We ran revM11 on ZrGeO4 (Cmmm) (-2.25% biaxial strain parallel to (010)) and found that its theoretical band gap is 9.20 eV.
When Ba2CaPbTe4 (P2/m) is calculated with r2SCAN meta-GGA, the volume is 38.7 Å³/atom.
When cubic Ti2C is calculated with LAK, the density of states within about 0.4 eV of the Fermi level is 0.507 states/eV per atom.
When Mg2Mn2SeTe3 (P-4m2) is calculated with HSE06 hybrid DFT (remark: not the ground state), the formation energy is -0.95 eV/atom.
Experiment gives unstrained CaMg2Bi2 (Al2CaSi2 type, P-3m1) a = 4.73, c = 7.68 Å (X-ray diffraction) and a density of 5.8 g/cm³ (direct density measurement). We ran r2SCAN meta-GGA on CaMg2Bi2 (P-3m1) (-0.75% biaxial strain in the (0001) plane) and found that its lattice constant a is 4.712 Å, its lattice constant c is 7.736 Å, its density is 5.656 g/cm³, its mean distance to the nearest neighbour is 2.981 Å, its shortest distance from Bi to its first shell of neighbours is 2.900 Å and its longest distance from Bi to its first shell of neighbours is 3.307 Å.
When CoB (Pnma) (+4.5% shear deformation between [001] and [010]) is calculated with WC, the density of states within about 0.2 eV of the Fermi level is 0.224 states/eV per atom.
When YCuOS (R-3m) is calculated with r2SCAN meta-GGA, the density is 5.412 g/cm³, the mean distance to the nearest neighbour is 2.310 Å, the lattice constant a is 3.797 Å, the lattice constant c is 29.57 Å and the mean distance from the Y site to its 4 nearest neighbours is 2.271 Å.
Experimentally, unstrained LiO (P63/mmc) has an optical gap of 3.0 eV (powder, 295 K, UV/Vis diffuse reflectance). When LiO (P4_2/mnm) (+0.8% uniaxial strain parallel to [100]) is calculated with DD-RSH-CAM, the theoretical band gap is 9.02 eV.
When V4TiO8 (C2/m) is calculated with DFT (PBEsol) (remark: not the ground state), the formation energy is -2.43 eV/atom.
When SnSeTe (P-3m1) is calculated with DFT-LDA (remark: doubtful), the density of states within about 0.2 eV of the Fermi level is 0.601 states/eV per atom.
When FrNa3I4 (Cmmm) is calculated with DFT (PBEsol) (remark: without LO-TO splitting), the highest zone-center phonon frequency is 149 cm-1.
In the lab, Sb2S3 (Pnma) shows a band gap of 1.71 eV (stibnite, orthorhombic, powder, UV-vis reflectance). When stibnite Sb2S3 (Pnma) is calculated with PBEsol0, the theoretical band gap is 2.59 eV.